Calculated properties

rhombohedral Cd5SeTe4 [R3m, #160], -3% biaxial strain in the (0001) plane by HSE06 => volume per atom 32.8 Å³/atom
tetragonal Sr2AlO3H [I4mm, #107] by PBEsol => directionally averaged hole effective mass (harmonic mean) 1.228 m0, G_Hill 65.24 GPa, VRH-averaged elastic modulus E 161.9 GPa, C11 201.3 GPa, C12 81.78 GPa
Au4AgIn [C2/m] by r2SCAN => enthalpy of formation -0.12 eV/atom
tetragonal LaZnGa2 [P4/mmm, #123] by PBEsol (remark: without LO-TO splitting) => maximum zone-center phonon frequency (no LO-TO splitting) 173 cm-1
orthorhombic HfZr3O8 [C222, #21] by PBEsol (remark: doubtful) => directionally averaged hole effective mass (harmonic mean) 1.151 m0
orthorhombic Zn3S2Te [Imm2, #44] by MS1 => CBM effective mass 0.16 m0
CuMg2AlS4 [I-4] by PBEsol (remark: doubtful) => directionally averaged hole effective mass (harmonic mean) 0.951 m0
orthorhombic potassium niobate, +2.4% biaxial strain in the (001) plane, other dimensions held by PBEsol => theoretical Eg^dir 2.842 eV
Au2Al3 [P-3m1], on the lattice of Pt2Al3 by WC => average DOS within approximately ±0.2 eV of the Fermi level 0.239 states/eV per atom
cubic CuAg3 [Pm-3m, #221] by WC => Hill-averaged Poisson ratio 0.359, isotropic aggregate VP 4.222 km s⁻¹, vt (polycrystal) 1.978 km s⁻¹, Debye temperature ΘD from the average sound velocity 265.4 K
tetragonal CaSrSb [I4/mmm, #139] by r2SCAN => enthalpy of formation -0.97 eV/atom
GaBNAs [P-6m2], -1% biaxial strain in the (0001) plane by HSE06+D3(BJ) => theoretical band-gap energy 0.41 eV
tetragonal LiYSe2 [I41/amd, #141] by MACE-MPA-0+D3(BJ) (machine-learned potential) => lowest optical-branch frequency at the BZ center (negative for an imaginary mode) 69.38 cm-1
rock-salt CdS [Fm-3m], +0.5% biaxial strain in the (110) plane by r2SCAN => volume per atom 20.4 Å³/atom [experiment: unstrained CdS (F-43m): volume 24.81 Å³/atom (diffraction)]
rhombohedral Mg2Sn3 [R-3m, #166] by PBEsol (remark: without LO-TO splitting) => maximum zone-center phonon frequency (no LO-TO splitting) 210 cm-1
Hf2TaNbSiGe [C2/c] by OFR2 => average DOS within approximately ±0.4 eV of the Fermi level 0.483 states/eV per atom
monoclinic In6PSb3As2 [C2, #5] by AM05 => theoretical band-gap energy 0.00 eV
orthorhombic CuAg7Ge [Imm2, #44] by HSE06 => theoretical band-gap energy 0.00 eV
tetragonal B2NP [P-4m2, #115], -3% biaxial strain in the (110) plane by PBEsol => volume per atom 8.1 Å³/atom
HfAg5 [P4/mmm] by r2SCAN (remark: doubtful: the k-mesh, or the interpolation on it, may be too coarse) => unit cell dimension a 2.982 Å, cell parameter along the c axis 12.13 Å
Al5P2As3 [Imm2] by r2SCAN => directionally averaged hole effective mass (harmonic mean) 0.358 m0
tetragonal Sr4ZnAl [P4/mmm, #123] by PBEsol => compression modulus 20 GPa
cubic W3Te [Pm-3n, #223] by r²SCAN-L => enthalpy of formation 0.88 eV/atom
triclinic KGaSiSeS3 [P1, #1] by PBEsol => compression modulus 24 GPa